DFT results

[MACE-MPA-0 (machine-learned potential)] Ni5CuAu3 (Imm2, no. 44): transverse speed of sound in a polycrystal = 2.056 km/s, elastic Debye temperature = 288.9 K
[BEEF-vdW] Cu11Al (P-62m, no. 189), (10-10) slab, 11.4 Å film: work function = 4.6 eV
[MACE-MPA-0 (machine-learned potential)] MgZn4O5 (R3m, no. 160): elastic constant C44 = 37.08 GPa, Poisson's ratio (Hill average) = 0.347
[HSE06] MgY2Rh3 (P-3m1, no. 164) (remark: doubtful: it includes the strain energy of another functional's geometry): formation energy = -0.9 eV/atom
[r2SCAN] LaNiAuSn2 (Cmme): lattice constant a = 6.471 Å, lattice constant b = 6.488 Å, lattice constant c = 10.46 Å
[PBEsol] Ir2Ni4GaSi (P-4m2): density of states within about 0.4 eV of the Fermi level = 1.022 states/eV per atom, spin polarisation near the Fermi level = -19.93 %, largest spin moment on one atom = 0.477 μB
[r2SCAN] Sc2Ti2Sn2O (I4/mmm, no. 139), (100) slab, 4.1 Å film: mean distance to the nearest neighbour = 2.355 Å, distance between the film's outermost nuclei = 2.661 Å, shortest distance between two atoms = 2.116 Å
[SevenNet-0 (machine-learned potential)] SrMg3SnN4 (Cm), neutral Mg vacancy (site 3 of 3), 27-atom cell, from the pure elements: formation energy = 4.7 eV
[optB86b-vdW] Cu3Sn (P6_3/mmc, no. 194): density of states within about 0.4 eV of the Fermi level = 0.258 states/eV per atom
[PET-OMAD-S (machine-learned potential)] Sc4AuZnGa2 (R-3m), neutral Sc vacancy (next to 3 Au, 4 Ga and 1 Zn), 32-atom cell, from the pure elements: formation energy = 2.0 eV
[BEEF-vdW] HfSeTe (P3m1), As substituting for Se (site 1 of 4), 1 in 16: substitution energy = 1.9 eV
[AM05] In6Ga2TeSe7, free-standing 2D crystal (remark: doubtful): ionization potential = 5.6 eV
[RS-DDH] fergusonite LaNbO4 (C2/c): theoretical widest gap near the Fermi level = 6.293 eV, theoretical gap between filled and empty levels = 6.293 eV [lab value: band gap 4.35 eV (monoclinic fergusonite, powder, UV-vis diffuse reflectance)]
[r²SCAN+rVV10] Cu2HfS2Se (C2/m), (001) surface, 13.3 Å film: electron affinity = 3.7 eV
[r2SCAN] In2GaSb3 (P21), neutral In vacancy (site 2 of 2), 24-atom cell: mean outward shift of the defect site's first shell of neighbours = -0.268 Å, largest shift of a host atom = 0.337 Å
[HISS] CsYMnBr6 (P312, no. 149) (remark: doubtful): hole mass (harmonic mean over directions) = 3.487 m_e
[PBEsol] SrLa4Pt4 (I4/m), (100) surface, 14.3 Å film: surface energy = 0.7 J/m2
[HISS] TiTaSn, (001)-oriented film, about 7 Å thick, with Pb for the outermost Sn: work function = 4.1 eV
[r2SCAN] Sc2ZrO (P6_3/mmc, no. 194), (10-10) slab, 5.4 Å film: theoretical band gap = 0.0 eV
[r2SCAN] Fe11Co2Pt2Ni (Pmm2, no. 25), neutral Ni-on-Pt antisite defect (Ni_Pt) (next to 2 Co, 10 Fe and 2 Ni), 32-atom cell: largest shift of a host atom = 0.060 Å
[PBEsol] rhombohedral BiAlO3, Ta atom occupying a Bi lattice site (Ta_Bi), 1 in 8 (remark: doubtful: the moment doesn't fit the electron count, so bands are partly filled on this k-mesh): net spin moment of the cell = 1.776 μB, largest spin moment on one atom = 0.934 μB
[r2SCAN] Nb2Co2Cu (P4/mbm): density of states within about 0.4 eV of the Fermi level = 0.791 states/eV per atom, shear modulus (Hill average) = 68.24 GPa, Young's modulus (Hill average) = 184.2 GPa, elastic constant C11 = 260.7 GPa, elastic constant C12 = 156.4 GPa, elastic constant C13 = 182.1 GPa
[LDA] SrIr4Ga2Ge4 (I-42m), (001) surface, 8.9 Å film: work function = 4.7 eV
[HSE06] Zr5C2N3 (I4/mmm, no. 139), neutral C vacancy (V_C), 50-atom cell: density of states within about 0.4 eV of the Fermi level = 0.217 states/eV per atom